Simulation summary

With mBEEF, we obtain for InLa7 (space group Fm-3m) a N(E) within ~0.2 eV of EF of 1.309 states/eV per atom. Calculations on BaCaNi2Ru2Ge4 (space group C222) with PBEsol yield a N(E) within ~0.2 eV of EF of 0.423 states/eV per atom. Calculations on BaGa2Mg4Pb (space group P4/mmm) with r2SCAN yield a D_calc of 4.625 g/cm^3, an average nearest-neighbor distance ⟨dNN⟩ of 2.877 Å, a lattice parameter a of 4.757 Å, a lattice parameter c of 9.220 Å and an average distance from the Pb site to its 8 nearest neighbors of 2.958 Å. With N12, we obtain for BaSrW2O8 (space group I-4m2) a formation energy from the elements of -2.57 eV atom⁻¹. Calculations on BeO4Zn3 (space group I-42m) (pressure: 5 GPa) with r2SCAN yield a lowest q = 0 optical phonon frequency ν_opt (minus sign if imaginary) of 141.6 cm-1. Calculations on potassium azide (KN3) (space group R-3m) with QSGW yield a computed bandgap energy of 8.06 eV. With r²SCAN+D3(BJ)-ATM, we obtain for gallium orthoniobate (GaNbO4) (space group Pnc2) a formation energy from the elements of -2.57 eV atom⁻¹. With N12, we obtain for Cd3Hg2STe4 (space group R3m) a formation energy from the elements of -0.28 eV atom⁻¹. With r2SCAN, we obtain for half-Heusler niobium iron antimonide a lattice parameter a of 5.923 Å, a D_calc of 8.647 g/cm^3, an average nearest-neighbor distance ⟨dNN⟩ of 2.565 Å, a d_min(Nb–first shell) of 2.565 Å and a longest Nb–X distance (X = first-shell neighbor) of 2.565 Å. In experiments on it, a = 5.953 Å (polycrystal, X-ray diffraction). Calculations on half-Heusler AsIrTi (pressure: 8 GPa) with PBEsol yield a V/N of 16.2 A^3/atom. Calculations on Al2Cl2SSe (space group P-1) with HSE06+D3 yield a lowest q = 0 optical phonon frequency ν_opt (minus sign if imaginary) of 52.51 cm-1. Calculations on Be4Hg2S3Se3 (space group P3m1) with vdW-DF3-opt2 yield a computed smallest direct gap of 0.794 eV. With PBEsol, we obtain for Co4N (space group Pm-3m) (+2% uniaxial strain along [111], other dimensions held) (remark: without LO-TO splitting) a highest Γ-point phonon frequency of 632 cm-1. Calculations on C5Si4Ti (space group I-4) with PBEsol yield an incompressibility of 208 GPa. With r2SCAN, we obtain for NaLi3Cl4 (space group Imm2) a D_calc of 1.794 g/cm^3, an average nearest-neighbor distance ⟨dNN⟩ of 2.452 Å, a lattice parameter a of 4.247 Å, a unit-cell parameter b of 10.67 Å, a lattice parameter c of 7.583 Å and an average distance d_avg from Li to the 5 nearest atoms of 2.536 Å. Calculations on Mg3Pd4Y (space group P4/mmm) with LDA yield a computed bandgap energy of 0.00 eV. Calculations on Ir3Si (space group I4/mcm) with rSCAN yield a formation energy from the elements of -0.39 eV atom⁻¹. In experiments on Ir3Si (I4/mcm), the formation enthalpy is -36.7 kcal/mol (298 K). Calculations on Ba3Bi4Cs4Sr (space group I-42m) with r2SCAN yield a formation energy from the elements of -0.90 eV atom⁻¹. Calculations on zinc-blende nickel mononitride with PET-OMat-S (machine-learned potential) yield a formation energy from the elements of 0.38 eV atom⁻¹. Calculations on GeI2Sr4Te (space group P2/m) (uniaxially strained by +3% along [100], zero transverse strain) with rev-vdW-DF2 (remark: doubtful: the gap is so narrow that the bands may be crossed or inverted) yield a computed smallest direct gap of 0.119 eV. With LAK, we obtain for As2Ga5P2Sb (space group R3m) (pressure: 6 GPa) a computed smallest direct gap of 0.661 eV. With MACE-MPA-0 (machine-learned potential), we obtain for CaBO3 (space group P1) a lowest q = 0 optical phonon frequency ν_opt (minus sign if imaginary) of 99.40 cm-1. Calculations on Ge2Te5 (space group C2/m) with r2SCAN yield a formation energy from the elements of 0.02 eV atom⁻¹. With PBEsol, we obtain for As2Ga3In2N3 (space group R3m) a lowest q = 0 optical phonon frequency ν_opt (minus sign if imaginary) of 24.71 cm-1. With HSEsol, we obtain for Al2Ru (space group I4/mmm) (under uniaxial strain of -2.25% in the [110] direction) a V/N of 13.2 A^3/atom. With PET-OMat-S (machine-learned potential), we obtain for CaCrMnP2 (space group I-4m2) (+1.5% biaxial strain in the (100) plane) a lowest q = 0 optical phonon frequency ν_opt (minus sign if imaginary) of 160.0 cm-1. Calculations on N4Sc2W (space group Fddd) with r2SCAN (remark: doubtful) yield a ⟨ε∞⟩ of 7.322 and a direction-averaged n(0) of 2.706. Calculations on AlPtTa (space group F-43m) with PET-OMat-S (machine-learned potential) (remark: without LO-TO splitting) yield a highest Γ-point phonon frequency of 284 cm-1. Calculations on AlGa2InSe6 (space group Cm) with r2SCAN yield a computed smallest direct gap of 1.276 eV. Calculations on AuGaSSe (space group P63mc) with HSE06+D3(BJ) yield a formation energy from the elements of -0.03 eV atom⁻¹. With r2SCAN, we obtain for orthorhombic nickel monogermanide a V/N of 13.3 A^3/atom. Measurements on it find a volume of 13.40 Å³/atom (diffraction). Calculations on AlO6Sr2Zr (space group Fm-3m) with PBEsol yield a ν_VRH of 0.271, a longitudinal sound speed in the polycrystalline material of 7.314 km/s, a transverse elastic wave velocity in the polycrystal of 4.101 km/s and a Debye temperature from elastic constants of 587.4 K.